epsilon-FeSi (P2_13)
functional: GGA-PBE
min. optical phonon freq. at Γ (imag. as negative): 205.8 1/cm

ordered Ga0.5In0.5Sb (P3m1)
functional: SevenNet-0 (machine-learned potential)
min. optical phonon freq. at Γ (imag. as negative): 41.34 1/cm

O3SrTi (P4mm), at p = 20 GPa
functional: GGA-PBEsol
min. optical phonon freq. at Γ (imag. as negative): 145.5 1/cm
mean electronic dielectric constant ε∞: 6.259
direction-averaged n(0): 2.502
ne − no: 0.000
observed: O3SrTi (Pm-3m) at ambient pressure: refractive index 2.49 (average index, visible); O3SrTi (cubic perovskite, Pm-3m) at ambient pressure: electronic permittivity 5.1 (single crystal, ellipsometry); O3SrTi (phase not stated) at ambient pressure: size of the birefringence 0.001 (single crystal, 99% 18O-substituted, ferroelectric, approximate low-temperature maximum, zero field, rotating analyzer)

ordered Li3OCl0.5Br0.5 (P4/mmm), +1% biaxial strain parallel to (001)
functional: MACE-MPA-0 (machine-learned potential)
min. optical phonon freq. at Γ (imag. as negative): 93.49 1/cm

SSeV, freestanding sheet
functional: BLYP
min. optical phonon freq. at Γ (imag. as negative): 135.0 1/cm

ordered Sn0.5Si0.5O2 (Cmmm), +2.25% [001]/[010] shear strain
functional: DFT-LDA
min. optical phonon freq. at Γ (imag. as negative): 135.8 1/cm
mean electronic dielectric constant ε∞: 4.035
direction-averaged n(0): 2.009

Ba2O6PbZr (Fm-3m), fixed Ba2ZrTiO6 cell
functional: GGA-PBE
min. optical phonon freq. at Γ (imag. as negative): -115.9 1/cm
mean electronic dielectric constant ε∞: 4.951
direction-averaged n(0): 2.225
ne − no: 0.000

Al3As2P (Imm2), uniaxial strain ∥ [010]: +2%
functional: GGA-PBEsol
min. optical phonon freq. at Γ (imag. as negative): 93.71 1/cm
mean electronic dielectric constant ε∞: 9.158
direction-averaged n(0): 3.026

β-CSi, uniaxial [001] strain of +2.4%, laterally clamped
functional: GFN1-xTB (tight binding)
min. optical phonon freq. at Γ (imag. as negative): 660.5 1/cm

cubic NSc, ε_biax = +4.5% in the (001) plane, all other strains zero
functional: GGA-PBE
min. optical phonon freq. at Γ (imag. as negative): 135.6 1/cm

ordered In0.5Ga0.25Al0.25Sb (R3m)
functional: GGA-PBEsol
min. optical phonon freq. at Γ (imag. as negative): 27.49 1/cm

Sb2Te3, freestanding sheet
functional: DFT-LDA
min. optical phonon freq. at Γ (imag. as negative): 49.91 1/cm

4H-Cu
functional: PET-OMAD-S (machine-learned potential)
min. optical phonon freq. at Γ (imag. as negative): 77.40 1/cm

LaNdFeO4 (I4mm)
functional: SevenNet-0 (machine-learned potential)
min. optical phonon freq. at Γ (imag. as negative): 105.9 1/cm

ordered Ga0.5Al0.5As0.5Sb0.5 (R3m), -2% biaxial strain parallel to (10-10)
functional: GGA-PBEsol
min. optical phonon freq. at Γ (imag. as negative): 46.51 1/cm

rock-salt NTi (Fm-3m), ε_biax = +1.5% in the (001) plane, all other strains zero
functional: AM05
min. optical phonon freq. at Γ (imag. as negative): 487.2 1/cm